Crystal, Space group, System, Method, Volume [Å3/atom], measured
In₂AlBP₄, "Amm2, orthorhombic", -, r2SCAN meta-GGA, 20.5, -
TiW₂O₈, "P3̄m1, trigonal", -, r2SCAN+D3(BJ), 15.0, -
BaMgF₄, "Cmcm, orthorhombic", uniaxial strain ∥ [010]: +2%, DFT (PBEsol), 14.4, "unstrained BaMgF4 (Cmc21): volume 14.50 Å³/atom (200 K, diffraction)"
PbHgZn₂Te₂Se₂, "P1, triclinic", -, MACE-MPA-0 (machine-learned potential), 31.5, -